Simulation summary

r2SCAN predicts that La2InO2 (I4/mmm) has an atomic volume of 24 Å3/atom.
r2SCAN predicts that tetragonal InMg₂AgTe₄ (I4̄2m) has a G-modulus of 14 GPa and a Young's modulus of 36 GPa.
HSE06 predicts that orthorhombic SrB₂O₄ (Pbcn) has a computed E_g^dir of 7.04 eV and a computed band gap with SOC of 6.94 eV.
HSE06 gives rhombohedral In₄CdP₄Se (R3m) a computed E_g^dir of 1.20 eV, a computed band gap with SOC of 1.15 eV, a theoretical density of 4.89 g/cm³ and an E_hull (compound itself excluded from the hull) of 15 meV per atom.
r2SCAN+rVV10 gives tetragonal BeHg₄S₅ (I4̄) an atomic volume of 23 Å3/atom.
LDA gives rhombohedral MoTiC₂ (R3̄m) a TDDFT reflectance at 58.4 nm of 31.4 %, a TDDFT reflectance at 30.4 nm of 1.93 %, a TDDFT absorption depth at 58.4 nm of 5.6 nm and a TDDFT absorption depth at 30.4 nm of 9.0 nm.
r2SCAN gives ZrSbO4 (P-1) a κ_lat along the a axis at 300 K from the phonon Boltzmann equation in r2SCAN of 2.30 W m-1 K-1, a lattice thermal conductivity along the b axis at 300 K (BTE, r2SCAN) of 1.87 W m-1 K-1, a lattice thermal conductivity κ_L in the c direction at 300 K from the phonon BTE with the r2SCAN functional of 1.89 W m-1 K-1, a phonon mean free path at 50% cumulative lattice thermal conductivity at 300 K (BTE, r2SCAN) of 10.4 nm, an average LTC at 300 K excluding isotope scattering, from r2SCAN Boltzmann transport calculations of 2.04 W m-1 K-1 and a relative weight of four-phonon processes in the scattering of heat-conducting phonons at 300 K (r2SCAN Boltzmann transport) of 18.4 %.
r2SCAN predicts that cubic NbZr₃C₄ (Pm3̄m) has an atomic volume of 13 Å3/atom.
r2SCAN gives orthorhombic In₂Ca₃O₆ (Pbam) a computed Kane energy at the minimum direct band gap of 0.38 eV.
the Boltzmann equation for a metal (on r2SCAN's electron-phonon coupling, with PBEsol's spin-orbit correction) predicts that orthorhombic Al₅Ir₂Ac (Immm) has a conduction-electron mean free path at 300 K calculated with r2SCAN plus any correction for spin-orbit interaction of 6.3 nm, a phonon contribution to the electrical resistivity at 300 K of 30.41 μΩ-cm, a ρ(300 K) for 8 nm × 8 nm wire (r2SCAN, SOC-corrected where applicable) of 32.4 μΩ-cm, a r2SCAN Drude scattering time τ of electrons at 300 K, including any SOC correction of 8.6 fs, a r2SCAN electrical resistivity anisotropy ratio (max/min, including any SOC correction) of 2.27 and a r2SCAN electron-phonon resistivity at 300 K in the lowest-resistivity direction, including any SOC correction of 20.90 μΩ-cm.
optB86b-vdW predicts that hexagonal WTaSe₄ (P6̄m2) has an atomic volume of 21 Å3/atom.
r2SCAN with the gap of HSE06, with independent particles gives trirutile ZnSb₂O₆ an optical constant k of the film at 248 nm of 0.28 and a refractive index n of the film at 248 nm of 2.20.
Experimentally, NiYSb (F-43m) has a thermal conductivity of 2.3 W/(m K) (300 K, lattice part). r2SCAN+rVV10 predicts that half-Heusler NiYSb has a κ_lat along the a axis at 300 K from the phonon Boltzmann equation in r2SCAN of 9.77 W m-1 K-1, a lattice thermal conductivity along the b axis at 300 K (BTE, r2SCAN) of 9.77 W m-1 K-1, a lattice thermal conductivity κ_L in the c direction at 300 K from the phonon BTE with the r2SCAN functional of 9.77 W m-1 K-1, a phonon mean free path at 50% cumulative lattice thermal conductivity at 300 K (BTE, r2SCAN) of 23.5 nm, an average LTC at 300 K excluding isotope scattering, from r2SCAN Boltzmann transport calculations of 10.03 W m-1 K-1 and a relative weight of four-phonon processes in the scattering of heat-conducting phonons at 300 K (r2SCAN Boltzmann transport) of 10.4 %.
r2SCAN gives hexagonal Ga₂Yb (P6₃/mmc) a G-modulus of 51 GPa and a Young's modulus of 120 GPa.
In the lab, CuCl2 (C2/m) shows a formation enthalpy of -220 kJ/mol, or -0.76 eV/atom (298 K). r2SCAN+rVV10 predicts that triclinic CuCl₂ (P1̄) has a formation energy per atom of -0.7 eV per atom.
Boltzmann equation in r2SCAN+rVV10 gives monoclinic InMg₂AgS₄ (Cm) a fractional contribution of intermode tunnelling to κ_ph at T = 300 K from the phonon Boltzmann equation in r2SCAN of 8.99 %, a r2SCAN+rVV10 anisotropy ratio (max/min) of the lattice thermal conductivity at 300 K of 2.47, a smallest principal value of the lattice thermal conductivity tensor at 300 K from r²SCAN with van der Waals interactions of 0.95 W m-1 K-1, a mean relative phonon linewidth at 300 K (dispersion-corrected r2SCAN) of 3.4 % and an average κ_L at 300 K (BTE, r2SCAN) of 1.61 W m-1 K-1.
r2SCAN+rVV10 predicts that CdZn4Te5 (I-4) has an atomic volume of 29 Å3/atom.
r2SCAN gives the (201̄) surface plane of monoclinic Bi₂Ba₂O₂Te₃ (C2/m) a surface energy σ of 0.2 J/m².
Experiment gives WZnO4 (P2/c) a volume of 11.07 Å³/atom (293 K, diffraction). r2SCAN+rVV10 predicts that monoclinic WZnO₄ (P2/c) has an atomic volume of 11 Å3/atom.
r2SCAN gives hexagonal Pd₂Ge (P6̄2m) a percentage of the positive CTE contribution offset by negative-Grüneisen modes at 300 K (r2SCAN) of 0.00 % and an α_V/3 at 300 K (r2SCAN, full QHA) of 16.0 ×10⁻⁶ K⁻¹.
r2SCAN gives tetragonal MgCuCsS₂ (I4̄m2) a G-modulus of 22 GPa and a Young's modulus of 54 GPa.
r2SCAN predicts that monoclinic Tl₂AuLi₃ (Cm) (no spin) has a theoretical density of 9.05 g/cm³, a cohesion energy of 2.35 eV per atom and a density of states at the Fermi energy of 0.309 per eV per atom.
r2SCAN+rVV10 gives tetragonal InCd₂CuS₄ (I4̄2m) a magnetic moment of 0.0 μB per atom.
r2SCAN predicts that monoclinic Fe₂₉Tb₄Si₅ (C2/m) has a G-modulus of 52 GPa and a Young's modulus of 136 GPa.
r2SCAN predicts that La4AgTe3 (P2/c) has a formation energy per atom of -1.4 eV per atom.
r2SCAN predicts that La6Ir3Sn (P21/m) has a magnetic moment of 0.0 μB per atom.
r2SCAN+U predicts that ilmenite-type MnSnO3 (R-3) has a theoretical density of 6.08 g/cm³ and an E_hull (compound itself excluded from the hull) of 1 meV per atom.
HSE06+D3 gives ZnGaPS (R3m) a computed E_g^dir of 2.95 eV, a theoretical density of 4.21 g/cm³ and an E_hull (compound itself excluded from the hull) of 29 meV per atom.
HSEsol gives monoclinic GaLaTe₂ (P2₁/m) an atomic volume of 29 Å3/atom.
ensemble Monte Carlo (on r2SCAN's valleys corrected by HSE06) predicts that orthorhombic TaCuRb₂Se₄ (Fddd) has a Monte Carlo electron mobility along the field of 7 cm²/(V s), an ensemble-averaged electron energy at a field strength of 100 kV/cm of 0.043 eV, an average electron transit velocity for the first 50 nm traveled in a 100 kV/cm field of 0.07 10⁷ cm/s and an electron drift velocity under an applied field of 100 kV/cm of 0.07 10⁷ cm/s.
r2SCAN+rVV10 gives the (001) surface plane of orthorhombic RhBiO₃ (Pnma) a surface energy σ of 1.4 J/m².
r2SCAN+U predicts that triclinic WVMg₂O₆ (P1) has a computed E_g^dir of 1.09 eV.